Computed values

[PET-MAD-S 1.6+D3(BJ) (machine-learned potential)] Ga8As7P (P3m1): wavenumber of the lowest-lying optical phonon at the Brillouin zone centre (negative if imaginary) = 30.48 cm-1
[EAM (force field)] trigonal PdNi2 intermetallic (P-3m1): wavenumber of the lowest-lying optical phonon at the Brillouin zone centre (negative if imaginary) = 83.93 cm-1
[PW91] hexagonal InN, +1% biaxial strain in the (11-20) plane: wavenumber of the lowest-lying optical phonon at the Brillouin zone centre (negative if imaginary) = 77.16 cm-1
[r2SCAN+D3(BJ)] tetragonal hafnium zirconium sulfide HfZr3S8 (P-4m2): wavenumber of the lowest-lying optical phonon at the Brillouin zone centre (negative if imaginary) = -74.05 cm-1
[PBE] trigonal indium gallium aluminum arsenide InGaAlAs3 (P3m1), +0.75% uniaxial strain along [11-20]: wavenumber of the lowest-lying optical phonon at the Brillouin zone centre (negative if imaginary) = 44.84 cm-1
[PET-OMat-S (machine-learned potential)] tetragonal TiWRh2 intermetallic (P4/mmm): wavenumber of the lowest-lying optical phonon at the Brillouin zone centre (negative if imaginary) = 104.2 cm-1
[PBE+D3(BJ)] t-Te, -0.5% biaxial strain in the (10-10) plane: wavenumber of the lowest-lying optical phonon at the Brillouin zone centre (negative if imaginary) = 81.39 cm-1
[PET-OMat-S (machine-learned potential)] MoFe2Al (Fm-3m) (remark: not the ground state): wavenumber of the lowest-lying optical phonon at the Brillouin zone centre (negative if imaginary) = 176.9 cm-1
[PET-MAD-S 1.6 (machine-learned potential)] monoclinic cadmium antimonide CdSb2 (P21/m): wavenumber of the lowest-lying optical phonon at the Brillouin zone centre (negative if imaginary) = 47.37 cm-1
[PBE+D3(BJ)] monoclinic TiPtS2Se2 (Pm): wavenumber of the lowest-lying optical phonon at the Brillouin zone centre (negative if imaginary) = 95.98 cm-1
[LDA] 1T-SnSe2, -0.75% uniaxial strain along [1-100]: wavenumber of the lowest-lying optical phonon at the Brillouin zone centre (negative if imaginary) = 128.5 cm-1
[MACE-MPA-0+D3(BJ) (machine-learned potential)] monoclinic zirconium hafnium oxide ZrHfO4 (P21/c), -0.75% uniaxial strain along [001]: wavenumber of the lowest-lying optical phonon at the Brillouin zone centre (negative if imaginary) = 84.87 cm-1
[PBEsol] tetragonal tin oxide SnO2 (P42/mnm), on the lattice of TiO2: wavenumber of the lowest-lying optical phonon at the Brillouin zone centre (negative if imaginary) = -176.4 cm-1, average high-frequency dielectric constant = 3.823, polarization-averaged long-wavelength refractive index = 1.955, ne − no = 0.048 [observed: unstrained SnO2 (P42/mnm): electronic permittivity 4.1 (approximate value); unstrained SnO2 (cassiterite (tetragonal), P42/mnm): size of the birefringence 0.096; unstrained SnO2 (tetragonal, P42/mnm): refractive index 1.997 (293 K)]
[MACE-MPA-0 (machine-learned potential)] ScNbO4 (Cmmm), +1.5% uniaxial strain along [100], other dimensions held: wavenumber of the lowest-lying optical phonon at the Brillouin zone centre (negative if imaginary) = -138.6 cm-1
[PBE] SnS2 (I-42d), +2.4% biaxial strain in the (001) plane, other dimensions held: wavenumber of the lowest-lying optical phonon at the Brillouin zone centre (negative if imaginary) = 62.85 cm-1, average high-frequency dielectric constant = 5.018 [observed: unstrained SnS2 (P-3m1): electronic permittivity 5.7 (along c, infrared reflectivity)]
[PBE] WZ InAs, +1% biaxial strain in the (0001) plane: wavenumber of the lowest-lying optical phonon at the Brillouin zone centre (negative if imaginary) = 40.53 cm-1
[PBEsol] rhombohedral rubidium yttrium sulfide RbYS2 (R-3m), +2% biaxial strain in the (11-20) plane, other dimensions held: wavenumber of the lowest-lying optical phonon at the Brillouin zone centre (negative if imaginary) = 69.98 cm-1
[PET-OMAD-S (machine-learned potential)] trigonal tantalum molybdenum nitride TaMoN (P3m1): wavenumber of the lowest-lying optical phonon at the Brillouin zone centre (negative if imaginary) = 113.4 cm-1
[r²SCAN] tetragonal InAlPSb (P-4m2): wavenumber of the lowest-lying optical phonon at the Brillouin zone centre (negative if imaginary) = 49.72 cm-1
[PBEsol] rutile GeO2 (P42/mnm), -1.5% uniaxial strain along [001]: wavenumber of the lowest-lying optical phonon at the Brillouin zone centre (negative if imaginary) = 145.4 cm-1, average high-frequency dielectric constant = 4.332, polarization-averaged long-wavelength refractive index = 2.081 [observed: unstrained GeO2 (P42/mnm): electronic permittivity 4.1 (in the basal plane); unstrained GeO2 (tetragonal, rutile, P42/mnm): refractive index 2.05]
[PET-MAD-S 1.6 (machine-learned potential)] trigonal Na3Cl2I (P-3m1), +2.4% biaxial strain in the (0001) plane, other dimensions held: wavenumber of the lowest-lying optical phonon at the Brillouin zone centre (negative if imaginary) = 61.37 cm-1
[PBE] hexagonal WC, -4.5% biaxial strain in the (0001) plane: wavenumber of the lowest-lying optical phonon at the Brillouin zone centre (negative if imaginary) = 613.9 cm-1
[MACE-MPA-0 (machine-learned potential)] hexagonal Nb3Co3GeSi2 (P-6): wavenumber of the lowest-lying optical phonon at the Brillouin zone centre (negative if imaginary) = 96.11 cm-1
[PBE] rhombohedral indium aluminum antimonide InAlSb2 (R3m): wavenumber of the lowest-lying optical phonon at the Brillouin zone centre (negative if imaginary) = 39.81 cm-1